- Ru2IrNi (P-6m2): PET-OMAD-S (machine-learned potential) volume 12.9 Å³/atom
- Zr$_3$CN$_2$ (#139): GGA-PBEsol volume 12.1 Å³/atom
- ZrTaNb$_2$N$_4$ (#99): PET-OMat-S (machine-learned potential) volume 11.2 Å³/atom
- galena (PbS) (Fm-3m): GGA-PBEsol volume 25.6 Å³/atom; vs observed: volume = 25.86 Å³/atom (120 K, diffraction)